First-principles data

| formula | symmetry | case | observed | theory | remark | theoretical band gap Eg [eV] |
|---|---|---|---|---|---|---|
| Ga2AlSb3 | I-4m2 | -3% biaxial strain in the (001) plane | - | GW (G0W0 from PBE) | - | 1.11 |
| ordered WSe1.5Te0.5 | Imm2 | Imm2 ordering, 36% unlike pairs | - | rVV10 | - | 0.89 |
| ordered W0.5Mo0.5S2 | P-6m2 | +1.5% axial strain along [0001] at fixed cross-section | unstrained W0.5Mo0.5S2 (alloy, P63/mmc): band gap 1.4 eV (photoluminescence at ambient conditions) | HSE06@PBE | - | 1.49 |
| FO2Ta | P42/mmc | - | FO2Ta (Pm-3m): optical gap 4.1 eV (powder, diffuse reflectance) | HSE06@PBE | - | 3.93 |
| Cu6GaSn | Pmm2 | (001) biaxial strain, ε∥ = +1.6%, ε⊥ = 0 | - | DFT-PBEsol | - | 0.00 |
| NNa2O6V | R32 | with the lattice vectors of Na2NbNO6 | - | DFT-PBE | - | 1.86 |
| chalcopyrite As2CdSi | I-42d | - | band gap 1.6 eV (chalcopyrite, 298 K) | optB88-vdW | - | 0.26 |
| CaHfRb2Se4 | C2/m | [100] axis strained uniaxially by +1.2% | - | DFT-PBEsol | - | 0.86 |
| HfO6SnSrZr | R3m | - | - | HSE06@PBE | - | 4.55 |
| hexagonal GeSb4Te7 | - | (0001) in-plane biaxial strain of -1.2% | GeSb4Te7 (amorphous): optical gap 0.5 eV (film, optical transmission) | rev-vdW-DF2 | - | 0.18 |
| Ge2Si | Imm2 | - | - | DFT-HSE06 | - | 1.10 |
| Al2B3N5 | Fmm2 | - | - | HSE06@PBE | - | 3.74 |
| Br5Cs3Mn | I4/mcm | - | - | DFT-r2SCAN | - | 3.81 |
| W2Sn2S5Te3 | P3m1 | - | - | rev-vdW-DF2 | - | 0.00 |
| GeCO4 | Cc | - | - | optB86b-vdW | - | 3.28 |
| AgAuF4 | I4/mcm | (001) in-plane biaxial strain of -2% | - | DFT-r2SCAN | - | 1.00 |
| GeSi2O6 | C222 | +2.4% biaxial strain in the (100) plane | - | PBE0@PBE | - | 7.04 |
| BaHgO2 | R-3m | [1-100] axis strained uniaxially by +2.4% | - | DFT (LDA) | - | 2.22 |
| ZnCoTe2 | Pmmm | - | - | DFT-PBE | - | 0.00 |
| MgZnO2 | P-4m2 | - | Mg0.5Zn0.5O (alloy): band gap 4.5 eV (film) | DFT-PBE | - | 1.90 |
| MgO6Sr2W | Fm-3m | - | MgO6Sr2W (I4/m): optical gap 3.6 eV (at room temperature, from the onset of optical absorption) | WC | - | 2.77 |
| BiLi4Nb2O12Ta | R3 | +3% axial strain along [0001] at fixed cross-section | - | rev-vdW-DF2 | - | 1.78 |
| Ga3PSb2 | Imm2 | - | - | PBE+D3 | doubtful: so small a gap may close between the k-points | 0.07 |
| B2 AlCo | Pm-3m | pressure: 20 GPa | AlCo (Pm-3m) at ambient pressure: band gap 0 eV (metallic, no gap) | revPBE | - | 0.00 |
| GeLuNbO8Si | I-4m2 | pressure: 8 GPa | - | HSE06+D3(BJ)-ATM | - | 4.58 |
| ordered Sn0.5Si0.5O2 | F222 | - | - | DFT-HSE06 | - | 4.26 |
| ordered Hf0.75Zr0.25N | I4/mmm | (110) biaxial strain, ε∥ = +2.4%, ε⊥ = 0 | - | DFT-PBEsol | - | 0.00 |
| B4N5Sc | R3m | with the lattice vectors of AlB4N5 | - | DFT-PBEsol | - | 1.85 |
| Cd3SiTe | Pmmm | - | - | DFT (LDA) | - | 0.00 |
| AlB2P3 | Cmcm | pressure: 1.5 GPa | - | HSE06@PBE | - | 0.62 |
| 4H-CSi | P63mc | (11-20) in-plane biaxial strain of +2% | unstrained CSi (4H, P63mc): band gap 3.23 eV (approximate) | PBE0@PBE | - | 3.59 |
| FeCoNi2 | Cmmm | - | - | rSCAN | - | 0.00 |